First-principles data

TiSi2 (P21/m) by PBEsol+DMFT → computed E_gap 0.0 eV [expt.: TiSi2 (Fddd): band gap = 0 eV (a metal, no gap)]
Mg3HfNi4(110) surface (P4/mmm), 6.5 Å film by HISS → computed E_gap 0.0 eV
Ta2Pd4Au3 (C2/m), (001) surface, 16.3 Å film by hybrid DFT (HSE06) → computed E_gap 0.0 eV
HfSiO4 (I41md) by DFT (r2SCAN) → computed E_gap 4.0 eV [expt.: HfSiO4 (amorphous): band gap = 6.0 eV]